Task: estimate the r2SCAN meta-GGA result for the (001) surface of KNaLaNbO5 (P4/nmm) (remark: may be polar).
Answer: surface formation energy 1.4 J m-2

Q: What does r2SCAN meta-GGA give for LiCu3Ru2O6 (C2/m)?
A: The formation energy from the elements is -1.1 eV/atom.

Q: What does r2SCAN meta-GGA give for monoclinic Ta₂BeSi (P2₁/m)?
A: The volume per atom is 14 Å^3/atom.

Q: What does r²SCANh give for a neutral N vacancy in Zr2SiN (P63/mmc) (N-rich)?
A: The formation energy is 3.8 eV.

Q: What does r2SCAN meta-GGA give for orthorhombic NaCaBN₂ (Pnma)?
A: The formation energy from the elements is -1.1 eV/atom.

Q: What does r2SCAN meta-GGA give for a neutral O vacancy (VO) in orthorhombic Ba₄Cu₂Sc₂O₉ (Fmmm) (in the oxygen-rich limit)?
A: The formation energy is 1.2 eV.

Task: estimate the r2SCAN meta-GGA result for tetragonal Hf₃Te (P4/nmm).
Answer: volume per atom 25 Å^3/atom

Q: What does r²SCAN+rVV10 give for olivine Li₂ZnBr₄?
A: The volume per atom is 24 Å^3/atom.
Measurements on Li2ZnBr4 (Pnma) find a volume of 24.79 Å³/atom (diffraction).

Task: estimate the r2SCAN meta-GGA result for tetragonal PtSnO₄ (I4₁md).
Answer: magnetic moment 0.0 μB/atom

Task: estimate the r2SCAN meta-GGA result for a neutral Zn vacancy (VZn) in monoclinic Cu₂ZnSiTe₃S (Cm).
Answer: change in total cell magnetization due to one vacancy 0.00 μB

Q: What does r²SCAN+rVV10 give for monoclinic Bi₃InSn₂Se₈ (C2/m)?
A: The crystallographic density Dx is 6.74 g cm⁻³, the E_hull (compound itself excluded from the hull) is 8 meV atom⁻¹ and the energy of cohesion is 3.24 eV/atom.
In experiments on it, the density is 6.954 g/cm³ (monoclinic, calculated from X-ray cell).

Task: estimate the HSE06 hybrid DFT result for Mg2ZnSeS2 (Cmc21).
Answer: theoretical minimum direct band gap 3.81 eV

Task: estimate the r2SCAN meta-GGA result for Ba4AuSn11O16 (P1).
Answer: magnetic moment 0.0 μB/atom

Q: What does r2SCAN meta-GGA give for the (110) surface plane of cubic BiMg₂O₄ (Fd-3m)?
A: The surface formation energy is 1.1 J m-2.

Q: What does r2SCAN meta-GGA give for monoclinic La₁₈Mn₈AgSb₃₆ (C2)?
A: The bulk elastic modulus is 58 GPa.

Q: What does band alignment in G0W0 (on r²SCAN's bands) give for the (110) surface of MgTe (F-43m) (atoms: as cut)?
A: The E_vac − E_VBM at the G0W0 level is 6.40 eV and the EA (G0W0) is 2.23 eV.